DFT results

PET-OMat-S (machine-learned potential) run on Ga₂InSb₃ (P3m1) (remark: without LO-TO splitting) finished: highest Γ-point phonon frequency = 203 1/cm
GGA-PBEsol run on anatase TiO₂, uniaxial strain ∥ [110]: +2% (remark: without LO-TO splitting) finished: highest Γ-point phonon frequency = 615 1/cm [experiment: unstrained TiO2 (anatase, I41/amd): highest zone-centre phonon = 639 cm⁻¹ (powder, Raman)]
GGA-PBE run on wurtzite BN (remark: without LO-TO splitting) finished: highest Γ-point phonon frequency = 1112 1/cm [experiment: BN (hexagonal, AA' stacking, P63/mmc): highest zone-centre phonon = 1367 cm⁻¹ (infrared spectroscopy)]
LDA run on Mg₃S₂Se (P3̄m1), (112̄0) biaxial strain, ε∥ = +2%, ε⊥ = 0 (remark: without LO-TO splitting) finished: highest Γ-point phonon frequency = 358 1/cm